{"formula": "HfPtSe₂Te₂", "sg": "P3m1, #156", "xc": "rVV10", "formation energy [eV per atom]": -0.66}
{"formula": "ordered ZnS₀.₈Se₀.₂", "sg": "R3m, #160", "case": "under 6 GPa", "xc": "GGA-PBEsol", "average volume per atom [A^3/atom]": 18.5}
{"formula": "CdZn4Te5", "sg": "R3m", "xc": "SevenNet-l3i5+D3(BJ) (machine-learned potential)", "formation energy [eV per atom]": -0.39}
{"formula": "Sc5AlN6", "sg": "C2/m", "xc": "r²SCAN", "remark": "doubtful: it includes the strain energy of another functional's geometry", "formation energy [eV per atom]": -2.03}
{"formula": "vacancy-ordered double perovskite K₂TiCl₆", "xc": "MACE-MPA-0 (machine-learned potential)", "average volume per atom [A^3/atom]": 28.9, "measured": "volume = 26.08 Å³/atom (diffraction)"}
{"formula": "CdNiS₂", "sg": "Fd-3m, #227", "xc": "PET-OMat-S (machine-learned potential)", "lowest optical-branch frequency at the BZ center (negative for an imaginary mode) [cm-1]": 49.03}
{"formula": "ordered GeS₀.₅Se₁.₅", "sg": "C2, #5", "xc": "PBE+D3", "remark": "doubtful: it includes the strain energy of another functional's geometry", "formation energy [eV per atom]": -0.28}
{"formula": "Fe₅Ni₃", "sg": "Cmmm, #65", "case": "(100) plane strained biaxially by +2.4%", "xc": "r²SCAN", "density of states within about 0.2 eV of the Fermi energy [states/eV per atom]": 0.750, "degree of spin polarisation around E_F [%]": -65.93, "highest spin moment of any atom [μB]": 2.754}
{"formula": "ordered Ta₀.₅Nb₀.₅Co₂", "sg": "P-6m2, #187", "case": "without spin polarization", "xc": "r²SCAN", "remark": "doubtful: it includes the strain energy of another functional's geometry", "energy relative to the ferromagnetically initialized state [meV per Co atom]": 59.31}
{"formula": "CrN", "sg": "I4/mmm, #139", "case": "[001] axis strained uniaxially by -1%", "xc": "GGA-PBEsol", "highest spin moment of any atom [μB]": 2.106, "energy difference ΔE with respect to the unstrained lattice [meV per atom]": 1.754, "stress along the uniaxial loading direction (positive for tension) [GPa]": -6.447, "measured": "unstrained CrN (NaCl type): ordered moment = 2.4 μB (for Cr, low temperature, neutron diffraction)"}
{"formula": "HfNbCN", "sg": "R3m", "case": "-1% uniaxial strain along [0001]", "xc": "WC", "density of states within about 0.2 eV of the Fermi energy [states/eV per atom]": 0.338, "average electron speed at the Fermi level [10⁵ m/s]": 6.611}
{"formula": "CsHSO4", "sg": "P21/c", "xc": "MACE-MPA-0 (machine-learned potential)", "average volume per atom [A^3/atom]": 17.9, "measured": "volume = 16.35 Å³/atom (diffraction)"}
{"formula": "CdO", "sg": "Fm-3m", "case": "at 6 GPa", "xc": "TPSS", "average volume per atom [A^3/atom]": 12.8, "measured": "CdO (Fm-3m) at ambient pressure: volume = 12.94 Å³/atom (diffraction)"}
{"formula": "AlCu", "sg": "R-3m", "xc": "GGA-PBE", "average volume per atom [A^3/atom]": 13.8, "measured": "AlCu (C2/m): volume = 14.03 Å³/atom (diffraction)"}
{"formula": "Pd₂Ni₂GeSi₃", "sg": "Pm, #6", "case": "(001) plane strained biaxially by -0.5%", "xc": "GGA-PBEsol", "largest Ge–ligand distance in the first coordination shell [Å]": 2.528, "strain component in the direction normal to (001) [%]": 0.551}
{"formula": "Pb2HfTiO6", "sg": "P4mm", "case": "+3% biaxial strain in the (001) plane, other dimensions held", "xc": "GGA-PBEsol", "calculated bandgap [eV]": 2.33}